At the r2SCAN+rVV10 level, GeLi2O3 in Cmc21 shows a calculated density of 3.57 g cm⁻³, an E_hull (compound itself excluded from the hull) of 25 meV/atom and a cohesion energy of 4.80 eV atom⁻¹. As measured, it has a density of 3.5 g/cm³ (single crystal, 293 K, ultrasonic velocity).
At the DFT-r2SCAN level, double perovskite Ca2MnO6Re shows a net spin moment of 0.00 μ_B/atom.
According to DFT-r2SCAN, InTe2Tl in I-42d has an E_form of -0.41 eV atom⁻¹.
At the r2SCAN, harmonic level, Li2MgO4Ti in P4/nmm shows a min. optical phonon freq. at Γ (DFT-r2SCAN, neg. if imag.) of -55 1/cm, a highest optical phonon frequency at the Gamma point calculated with r2SCAN without LO/TO splitting of 796 1/cm, a lowest cell-doubling phonon frequency (r2SCAN, negative if imaginary) of -57 1/cm, a frequency of the leading phonon instability in r²SCAN (negative, 0 if no mode is unstable) of -57 1/cm and a highest phonon frequency calculated with r2SCAN of 882 1/cm.
According to r2SCAN+D4, C2H3N2Br2 in P-1 has an E_form of 0.07 eV atom⁻¹.
According to DFT-r2SCAN, CaGa2Ge2 in P-3m1 has a net spin moment of 0.00 μ_B/atom.
According to DFT-r2SCAN, Fe2S4Sn in Cmmm has a maximum on-site magnetic moment of 3.26 μB, a magnetic polarization J of 0.00 T, an absolute spin polarisation at the Fermi level of 0.0 % and a FM stabilisation energy against the most favourable competing order of -129 meV per magnetic atom.
At the r2SCANh level, PtSSi in Pc shows a calculated band gap of 1.63 eV.
At the DFT-r2SCAN level, L21 AgAuZn2 shows a cell volume per atom of 15.5 Å^3/atom. When it is measured, the volume is 15.60 Å³/atom (diffraction).
At the DFT-r2SCAN level, AsHgPt5 in P4/mmm shows a net spin moment of 0.00 μ_B/atom.
At the DFT-PBE level, HSc2 in Pmc21 shows a net spin moment of 0.00 μ_B/atom.
At the r2SCAN+U+rVV10 level, Br2Cl4MoTi in C2 shows an E_form of -1.45 eV atom⁻¹.